Simulation summary

Q: What does r2SCAN+U give for TiNbO<sub>4</sub> (C2/m, No. 12)?
A: The highest phonon frequency is 926 cm-1, the highest longitudinal phonon frequency at gamma is 926 cm-1, the mean phonon frequency is 372 cm-1, the Debye temperature of the mean phonon frequency is 713 K, the widest phonon gap is 0 cm-1 and the zero point energy is 69.2 meV/atom.

Q: What does r2SCAN give for CdO (I4/mcm, No. 140) (remark: may be too low, without LO-TO splitting)?
A: The highest phonon frequency is 519 cm-1.

Q: What does r2SCAN give for KCu<sub>4</sub>S<sub>3</sub> (P4/mmm, No. 123)?
A: The highest phonon frequency is 305 cm-1, the mean phonon frequency is 150 cm-1, the Debye temperature of the mean phonon frequency is 288 K, the widest phonon gap is 17 cm-1, the zero point energy is 27.9 meV/atom and the isochoric specific heat at 298 K is 0.484 J/(g K).

Q: What does r2SCAN give for ZnGa<sub>2</sub>Se<sub>2</sub>S<sub>2</sub> (C2, No. 5)?
A: The highest phonon frequency is 367 cm-1, the highest longitudinal phonon frequency at gamma is 367 cm-1, the mean phonon frequency is 192 cm-1, the Debye temperature of the mean phonon frequency is 369 K, the widest phonon gap is 29 cm-1 and the zero point energy is 35.8 meV/atom.

Q: What does r2SCAN+rVV10 give for AgSe<sub>3</sub>I (Pmna, No. 53)?
A: The highest phonon frequency is 267 cm-1, the mean phonon frequency is 113 cm-1, the Debye temperature of the mean phonon frequency is 217 K, the widest phonon gap is 35 cm-1, the zero point energy is 21.0 meV/atom and the isochoric specific heat at 298 K is 0.255 J/(g K).

Q: What does r2SCAN give for RbNa<sub>2</sub>AuO<sub>2</sub> (Pnnm, No. 58)?
A: The highest phonon frequency is 624 cm-1, the highest longitudinal phonon frequency at gamma is 624 cm-1, the mean phonon frequency is 212 cm-1, the Debye temperature of the mean phonon frequency is 406 K, the widest phonon gap is 158 cm-1 and the zero point energy is 39.4 meV/atom.

Task: estimate the r2SCAN result for Zn<sub>3</sub>MoN<sub>4</sub> (Pmn2<sub>1</sub>, No. 31).
Answer: highest phonon frequency 854 cm-1, highest longitudinal phonon frequency at gamma 849 cm-1, mean phonon frequency 368 cm-1, Debye temperature of the mean phonon frequency 705 K, widest phonon gap 143 cm-1 and zero point energy 68.4 meV/atom

Q: What does r2SCAN give for tetragonal BaNi<sub>2</sub>As<sub>2</sub> (I4/mmm, No. 139)?
A: The highest phonon frequency is 244 cm-1, the mean phonon frequency is 142 cm-1, the Debye temperature of the mean phonon frequency is 272 K, the widest phonon gap is 0 cm-1, the zero point energy is 26.4 meV/atom and the isochoric specific heat at 298 K is 0.294 J/(g K).
Experiment gives BaNi2As2 (C2/m) a Debye temperature of 250 K (from the low-temperature heat capacity).